Simulation summary

C₂In₂Mn₃Ru₃ (No. 47) by DFT (PBEsol) (remark: not the ground state) => net magnetization 0.7 μB per atom
FeNi (No. 99), -1.5% (001) biaxial strain, out-of-plane dimension fixed by DFT (PBE) => net magnetization 1.6 μB per atom [experiment: unstrained Fe0.5Ni0.5 (alloy, Fm-3m): saturation moment per atom 1.69 μB (experimental value quoted from Swartzendruber et al.)]
GdNbO4 (C2/c) by PBE+U => net magnetization 1.2 μB per atom
CoNiSi (No. 216) by WC => net magnetization 0.4 μB per atom
Cd₃MnTe₄ (No. 25), (001) biaxial strain, ε = +3% by DFT (PBEsol) => net magnetization 0.0 μB per atom
MnPb (No. 221) by DFT (PBEsol) => net magnetization 1.9 μB per atom
NiZn2MoO6 (R3) by r2SCAN meta-GGA => net magnetization 0.0 μB per atom
manganese silicon nitride (No. 33), [100], [001] shear strain component = +4.5% by revPBE => net magnetization 0.0 μB per atom